Computed values

At the DFT-PBEsol level, PbFCl-type lanthanum sulfofluoride shows a cell volume per atom of 18.4 Å³/atom. As measured, it has a volume of 19.09 Å³/atom (diffraction).